First-principles data

[LDA (VWN)] intermetallic PdNi2In [P4/mmm, no. 123]: density of states within about 0.2 eV of the Fermi level = 1.171 states/eV per atom, mean Fermi velocity = 2.345 10⁵ m/s, spin polarisation near the Fermi level = -23.58 %, largest spin moment on one atom = 0.182 μB
[LDA] intermetallic ScAuAl [P-62m, no. 189], using the ScAuIn cell parameters: density of states within about 0.2 eV of the Fermi level = 0.364 states/eV per atom
[HSE06] ordered Cs0.5K0.5TiO6I [C2, no. 5], +2.4% (001) biaxial strain: longest distance from K to its first shell of neighbours = 3.018 Å, strain normal to the (001) plane = -2.608 %
[HSE06+D3(BJ)] TlGaSTe [P3m1, no. 156]: density of states within about 0.2 eV of the Fermi level = 0.045 states/eV per atom
[rVV10] C12H12Br2Cl2CuN2 [P-1, no. 2]: volume = 11.9 Å³/atom; vs expt.: volume 12.40 Å³/atom (111 K, diffraction)
[r2SCAN+D3(BJ)] C2As2F12N2Te4 [P21/c, no. 14] (remark: doubtful): mean electron mass = 2.73 m_e
[PBEsol] intermetallic NbMo [R-3m, no. 166]: volume = 16.7 Å³/atom
[PBEsol] Cu2ZnGa2S5 (copper zinc gallium sulfide) [Cm, no. 8], +2.4% (010) biaxial strain: volume = 19.0 Å³/atom
[r2SCAN] Cd5Zn2S6Se [R3m, no. 160], -3% strain along [0001], no Poisson relaxation: mean electron mass = 0.16 m_e
[r2SCAN] Be4ZnTe5 [I-4m2]: hole mass (harmonic mean over directions) = 0.311 m_e, median energy of the optical transitions = 5.509 eV
[PBEsol] SnGe2SeTe2 [Cm, no. 8], +0.75% [010] uniaxial strain: calculated band gap = 0.20 eV
[PET-MAD-S 1.6 (machine-learned potential)] NaCaSb (sodium calcium antimonide) [F-43m, no. 216]: volume = 33.0 Å³/atom
[PBEsol] GaN4 (gallium nitride) [C2/m, no. 12]: lowest optical phonon at the zone centre (negative if imaginary) = 217.8 cm⁻¹
[PBEsol] intermetallic TiTcNiAl [F-43m, no. 216]: bulk modulus = 197 GPa
[r2SCAN] Mn4VFeGe2N2 [I422, no. 97] (remark: doubtful): calculated band gap = 0.00 eV
[r2SCAN] Fe2CoGe (iron cobalt germanide) [F-43m, no. 216], +2% (110) biaxial strain: volume = 11.9 Å³/atom